DFT results

crystal & space group & case & method & remark & result & observed \\
\hline
CoPt3Cu2 & P3m1 & - & r²SCAN & doubtful: it includes the strain energy of another functional's geometry & formation enthalpy -0.1 eV/atom & - \\
Ru & No. 225 & (0 0 1) face, 7.5 Å thin film & LDA & - & E$_{vac}$ − E$_F$ 5.3 eV & Ru (P63/mmc): work function 5.52 eV ((001) face, macroscopic work function) \\
PbSi$_5$C$_6$ & No. 156 & neutral C-site vacancy (site 4 of 6), 36-atom supercell, referenced to the pure elements & GGA-PBE & - & defect formation energy 3.8 eV & - \\
TaC & No. 186 & (10$\bar{1}$0) face, 8.8 Å thin film & PET-OMat-S (machine-learned potential) & - & surface energy 1.8 J/m^2 & TaC (phase not stated): mean surface energy 1.29 J/m² (1373 K) \\
GaAl$_2$N$_2$As & No. 4 & - & GGA-PBE & - & static ε$_r$ 14 & - \\
FeCoNi & No. 107 & - & GGA-PBE & - & bulk modulus 184 GPa & FeCoNi (alloy, Fm-3m): bulk modulus 177 GPa (from single-crystal sound velocities) \\
ZrAsBr & P3m1 & sheet, 3 layers & LDA & doubtful & ionisation energy 4.4 eV & - \\
Na3Cl2Br & P-6m2 & - & GGA-PBE & - & orientationally averaged effective hole mass (harmonic average) 1.152 m0; Voigt–Reuss–Hill shear modulus 8.65 GPa; Hill-averaged Young's modulus 22.95 GPa; elastic modulus C$_{11}$ 37.99 GPa; elastic modulus C$_{12}$ 15.35 GPa & - \\
In$_2$O$_3$ & No. 15 & (0 0 1) face, 5.3 Å thin film & r²SCAN & - & EA 5.0 eV & In2O3 (Ia-3): electron affinity 4.5 eV \\
MgScGaO$_4$ & No. 160 & - & GGA-PBE & - & calculated band-gap energy 3.3 eV & - \\
SiC$_3$ & No. 8 & - & PET-OMAD-S (machine-learned potential) & - & average volume per atom 8 Å3/atom & - \\
NaZnSb & No. 129 & - & GGA-PBE & - & lattice parameter along the a axis 4.463 Å; c 7.488 Å; crystallographic density D$_x$ 4.679 g/cm3; mean nearest-neighbour distance 2.941 Å; minimum distance between any two atoms 2.787 Å & a = 4.442 Å \\
Cd$_6$Se$_3$Te$_2$S & No. 8 & - & GGA-PBEsol & - & formation enthalpy -0.5 eV/atom & - \\
NbN & No. 109 & (1 1 0) face, 13.4 Å thin film & r²SCAN & - & calculated band-gap energy 0.5 eV & bulk NbN (Fm-3m): band gap 0 eV (a metal, no gap) \\
Sr3ZrTi2O9 & P-3m1 & neutral Zr-on-Ti antisite, 30-atom cell, from the pure elements & LDA & doubtful & defect formation energy 0.0 eV & - \\
Hf$_3$Ni$_2$Si$_3$ & No. 63 & - & r2SCAN+SOC & - & average DOS within approximately ±0.4 eV of the Fermi level 0.447 states/eV per atom & - \\
wurtzite GaN & No. 186 & (10$\bar{1}$0) face, 13.8 Å thin film & r²SCAN & - & calculated band-gap energy 2.2 eV & bulk GaN (wurtzite, P63mc): band gap 3.39 eV (298 K) \\
YB$_6$ & No. 221 & neutral Y-site vacancy, supercell size: 28 atoms, chemical potential limit: Y-rich & SevenNet-0 (machine-learned potential) & - & defect formation energy 2.6 eV & - \\
ordered CaTe$_{0.75}$Se$_{0.25}$ & No. 221 & Sb-for-Se substitution, site fraction 1/4 & LDA & doubtful: the moment doesn't fit the electron count, so bands are partly filled on this k-mesh & net magnetic moment of the simulation cell (spin only) 0.776 μB; highest spin moment of any atom 0.161 μB & - \\
CoC$_2$N$_2$S$_2$ & No. 12 & - & LDA & - & formation enthalpy 0.1 eV/atom & formation enthalpy 101 kJ/mol (298 K) \\
TlYS$_2$ & No. 166 & (11$\bar{2}$0) face, 7.9 Å thin film & HSE06@PBE & - & calculated band-gap energy 2.5 eV & - \\
Cd10SeSTe8 & Cm & - & Stillinger-Weber (force field) & - & Voigt–Reuss–Hill shear modulus 21.97 GPa; Hill-averaged Young's modulus 56.73 GPa; maximum phonon frequency at Γ (simulation cell) 327.7 cm-1; E$_{mix}$ (ref. Cd$_5$SeTe$_4$ and Cd$_5$STe$_4$, both R3m) -0.398 meV per atom; polycrystalline Poisson's ratio ν (Hill average) 0.291; v$_L$ (polycrystal) 3.587 km/s & - \\
Mg6SeSTe4 & C2/m & - & GGA-PBEsol & - & calculated maximum gap around the Fermi energy 0.407 eV; calculated HOMO-LUMO energy gap ΔE$_{HL}$ 0.407 eV & - \\
ordered Ga$_{0.5}$Al$_{0.5}$P & No. 156 & neutral native Ga interstitial, 36-atom supercell, referenced to the pure elements & GGA-PBE & doubtful: it includes the strain energy of another functional's geometry & defect formation energy 3.0 eV & - \\
MoGeSi & Cmmm & - & GGA-PBE & - & average DOS within approximately ±0.2 eV of the Fermi level 0.146 states/eV per atom & - \\
GeSi2O6 & C2 & N substituting for O (site 2 of 3), 4.17% N & HSE06@PBE & - & calculated HOMO-LUMO energy gap ΔE$_{HL}$ 3.106 eV; net magnetic moment of the simulation cell (spin only) 1 μB; highest spin moment of any atom 0.295 μB & - \\
In$_2$Al$_2$N$_3$P & No. 25 & Ge-for-N substitution (site 1 of 3), dopant: Ge, 16.7% & r²SCAN & - & lattice parameter along the a axis 3.474 Å; b lattice parameter 3.624 Å; c 10.41 Å; mean dopant-site bond length (CN = 4) 2.394 Å; ΔV/V (per-atom volumes) 9.879 % & - \\
Pb$_2$BiSbS$_6$ & No. 12 & - & vdW-DF-cx & - & average DOS within approximately ±0.4 eV of the Fermi level 0.328 states/eV per atom & - \\
Sn$_2$GeTe$_3$ & No. 12 & - & mBJ & - & calculated band-gap energy 0.3 eV & - \\
ordered CsCl$_{0.5}$Br$_{0.5}$ & No. 123 & Te-for-Br substitution, +1.2% biaxial strain in the (001) plane, 1/8 doping & GGA-PBEsol & - & lattice parameter along the a axis 4.203 Å; c 8.380 Å; mean dopant-site bond length (CN = 14) 3.955 Å; ΔV/V (per-atom volumes) 1.241 % & - \\
HfZrS4 & C2/m & sheet, 2 layers & r2SCAN+D3(BJ) & - & EA 5.2 eV & - \\
Mo2SSeTe2 & Cm & neutral Te vacancy (site 4 of 4), 24-atom cell, from the pure elements & SevenNet-0 (machine-learned potential) & doubtful: it includes the strain energy of another functional's geometry & defect formation energy 2.2 eV & - \\